Computed values

BiIn (space group P4/nmm), (100) surface, film 4.9 angstroms in thickness | DFT-PBE (remark: doubtful) | workfunction 4.10 eV
Ge3LaRh (space group I4mm), (100) surface, film 6.7 angstroms in thickness | optB88-vdW | workfunction 3.90 eV
GaSbTe3, sheet | DFT (LDA) (remark: doubtful) | workfunction 5.00 eV
B1 InN, (110) surface, film 10.0 angstroms in thickness | DFT (LDA) | workfunction 4.84 eV
In2TeSe, (110) film, about 9 Å thick ({100} on the underlying cubic axes) | DFT-PBE (remark: doubtful: the k-mesh, or the interpolation on it, may be too coarse) | workfunction 4.33 eV
GeSb2Te4 (space group R-3m), (10-11) surface, 7.6 Å film | DFT-PBEsol | workfunction 4.56 eV
Hf, film, in (10-10) orientation,, thickness ≈ 11 Å | DFT-PBE | workfunction 3.91 eV
ThNi, (100) film, about 14 Å thick | DFT-PBEsol | workfunction 2.80 eV
Cu2Ti (space group Cmcm), (001) surface, film 10.9 angstroms in thickness | DFT (LDA) | workfunction 4.80 eV
Ge2Sr (space group P-3m1), (11-20) surface, film 10.3 angstroms in thickness | RPBE+D3 | workfunction 3.41 eV
In (space group Fm-3m), (001) surface, 11.7 Å film | DFT-PBEsol | workfunction 4.07 eV [observed: In (I4/mmm): work function 4.09 eV (polycrystal, photoelectric effect)]
N3TaW2 (space group P-62m), (10-10) surface, film 12.9 angstroms in thickness | DFT-PBEsol | workfunction 4.59 eV
NiSi (space group Pmmn), (001) surface, film 9.4 angstroms in thickness | DFT-PBE | workfunction 4.66 eV [observed: NiSi (Pnma): work function 4.7 eV]
Cu2ScZr (space group P4/mmm), (110) surface, film 4.5 angstroms in thickness | DFT (r2SCAN) | workfunction 3.58 eV
LuTe (space group P63/mmc), (11-20) surface, 10.0 Å film | DFT-PBEsol | workfunction 3.21 eV
CuO (space group P63mc), (10-10) surface, 10.8 Å film | DFT (LDA) | workfunction 6.07 eV [observed: CuO (C2/c): work function 5.34 eV (photoelectric threshold of semiconductor, surface possibly not fully clean)]
ScPd5I2 (space group I4/mmm), sheet, 2 layers | DFT (LDA) | workfunction 4.56 eV
TaNSe (space group P21/c), (001) surface, 8.4 Å film | DFT-PBEsol | workfunction 5.63 eV
TaInS2 (space group P-6m2), (11-20) surface, 5.0 Å film | DFT-PBEsol | workfunction 4.10 eV
2H-TaS2 (space group P63/mmc), sheet, 1 layer | DFT-PBE | workfunction 5.99 eV [observed: TaS2 (P63/mmc): work function 5.6 eV]
IPZr, Te_{I} in a sheet, dopant: Te, 11.1% | DFT (r2SCAN) (remark: doubtful) | workfunction 6.63 eV
N3Ta2Zr (space group P-62m), (10-10) surface, film 4.6 angstroms in thickness | optB88-vdW | workfunction 5.15 eV
NiPtSi2 (space group Pmc21), (010) surface, film 17.3 angstroms in thickness | AM05 | workfunction 4.50 eV
AgAu6 (space group C2/m), (001) surface, film 6.4 angstroms in thickness | DFT-PBEsol | workfunction 5.09 eV